Compound & Space group & System & Functional & Remark & Result & measured \\
\hline
Zr4Co4NiPd & Pmmn & 2 + 2 superlattice & PET-OMat-S (machine-learned potential) & - & shear modulus (Hill average) 34.33 GPa; Young's modulus (Hill average) 95.82 GPa; Poisson's ratio (Hill average) 0.396; longitudinal speed of sound in a polycrystal 4.944 km/s; transverse speed of sound in a polycrystal 2.054 km/s; elastic Debye temperature 276.7 K & - \\
tetragonal Sc₂Te₃ & I4₁md & - & SevenNet-0 (machine-learned potential) & - & shear modulus (Hill average) 4.37 GPa; Young's modulus (Hill average) 11.50 GPa; elastic constant C11 25.32 GPa; elastic constant C12 6.08 GPa; elastic constant C13 4.45 GPa; elastic constant C33 15.40 GPa & - \\
orthorhombic Hf₂V₂FeRuNi₂ & Pmm2 & superlattice period 1 + 1 & PET-OMat-S (machine-learned potential) & - & shear modulus (Hill average) 48.06 GPa; Young's modulus (Hill average) 132.0 GPa; Poisson's ratio (Hill average) 0.374; longitudinal speed of sound in a polycrystal 4.733 km/s; transverse speed of sound in a polycrystal 2.126 km/s; elastic Debye temperature 294.0 K & - \\
ceria (CeO₂) & - & - & HSE06 & - & shear modulus (Hill average) 82.98 GPa; Young's modulus (Hill average) 219.8 GPa; elastic constant C11 402.5 GPa; elastic constant C12 111.6 GPa; elastic constant C44 55.95 GPa; Poisson's ratio (Hill average) 0.324 & shear modulus = 82.7 GPa (cubic fluorite, ceramic, ultrasonic shear sound speed and XRD density), Young's modulus = 249 GPa (fluorite, polycrystal, 298 K), C11 = 403 GPa (fluorite, single crystal, 298 K), C12 = 105 GPa (fluorite, single crystal, 298 K), C44 = 60 GPa (fluorite, single crystal, 298 K), Poisson's ratio = 0.3 (fluorite, 298 K) \\
monoclinic Cd₃Zn₃Se₂Te₄ & Pm & - & Stillinger-Weber (force field) & - & shear modulus (Hill average) 24.74 GPa; Young's modulus (Hill average) 64.59 GPa; highest zone-centre vibration of the computed cell 295.6 cm⁻¹; Poisson's ratio (Hill average) 0.305; longitudinal speed of sound in a polycrystal 3.923 km/s; transverse speed of sound in a polycrystal 2.077 km/s & - \\
tetragonal SiGeS₄ & I4̄ & superlattice period 1 + 1 & PET-OMat-S (machine-learned potential) & - & shear modulus (Hill average) 15.69 GPa; Young's modulus (Hill average) 37.92 GPa; highest zone-centre vibration of the computed cell 507.8 cm⁻¹; Poisson's ratio (Hill average) 0.208; longitudinal speed of sound in a polycrystal 4.052 km/s; transverse speed of sound in a polycrystal 2.460 km/s & - \\
orthorhombic SiSe₂ & Ibam & - & r²SCAN+D3(BJ) & doubtful: it relaxed to a cell whose proportions differ from the given one's by over 8% & shear modulus (Hill average) 6.41 GPa; Young's modulus (Hill average) 16.78 GPa; Poisson's ratio (Hill average) 0.310 & - \\
FeRuSi4 & P4/mmm & 1 + 1 superlattice & PET-OMat-S (machine-learned potential) & - & shear modulus (Hill average) 94.73 GPa; Young's modulus (Hill average) 239.1 GPa; elastic constant C11 275.5 GPa; elastic constant C12 94.56 GPa; elastic constant C13 93.37 GPa; elastic constant C33 417.8 GPa & - \\